With r²SCAN+D3(BJ), we obtain for CsVP2S7 in #5 a computed largest energy gap near the Fermi level of 0.744 eV and a computed E_gap (HOMO-LUMO) of 0.744 eV.
With HISS, we obtain for V4O2H7F in #1 a net spin moment of 0.57 Bohr magnetons per atom.
Calculations on AuAgCuIn in #156 with HSE06 yield a DOS within ~0.2 eV of EF of 0.271 states/eV per atom.
With HSE06, we obtain for ordered Sn0.25Si0.25Ge0.5 in #8 a computed largest energy gap near the Fermi level of 0.633 eV and a computed E_gap (HOMO-LUMO) of 0.633 eV.
Calculations on TlCr5Se8 in P-1 with PBEsol yield a highest spin magnetic moment among all atomic sites of 2.900 Bohr magnetons.
Calculations on the (1 0 0) face of Y2InSn2 in #127 (thickness t = 11.6 Å) with r²SCAN+D3(BJ)-ATM yield an electron work function of 3.36 eV.
With PBEsol+SOC, we obtain for the (1 0 0) face of TbRh2Ge2 in #139 (thickness t = 8.2 Å) a surface formation energy of 1.75 J/m2.
Calculations on Ba10Sr5O13Br2 in #12 (pair in the close arrangement) with PBEsol yield a binding energy Eb of the defect pair (negative for attraction) of -0.447 eV.
With r²SCAN+rVV10, we obtain for the (1 0 0) face of La2NiAl4Ge2 in #139 (thickness t = 6.3 Å) an electron work function of 3.67 eV.
Calculations on Zn substituting for Cu (site 3 of 3) in PdCu6 in R-3m (1 in 24) with PET-OMat-S (machine-learned potential) yield an energy of substitution of -0.41 eV.
Measurements on In (I4/mmm) find a volume of 25.49 Å³/atom (diffraction). Calculations on hcp indium with PET-OMat-S (machine-learned potential) yield an average volume per atom of 27.8 A^3/atom.
Calculations on a neutral Si vacancy (next to 1 Fe, 6 Mn and 6 Si) in Mn3FeSi4 in R3 (32-atom cell, from the pure elements) with SevenNet-0 (machine-learned potential) yield an E_f of 2.62 eV.
Calculations on strontium substituting for niobium (Sr_Nb) in D022 NbPd3 in #139 (on 1 of 9 sublattice sites) with vdW-DF (remark: doubtful: it includes the strain energy of another functional's geometry) yield an energy of substitution of -0.08 eV.
Calculations on ordered Ta1.25Nb0.75C in #8 with vdW-DF3-opt2 (remark: doubtful: it includes the strain energy of another functional's geometry) yield an enthalpy of formation of -0.62 eV atom⁻¹.
With r²SCAN+rVV10, we obtain for Be substituting for Se (site 3 of 3) in HfSe3 in P21/m (1 in 24) a computed E_gap (HOMO-LUMO) of 0.000 eV.
Calculations on the (001) surface of Al5S8 in F-43m (9.8 Å film) with r²SCAN yield a DOS within ~0.2 eV of EF of 0.265 states/eV per atom.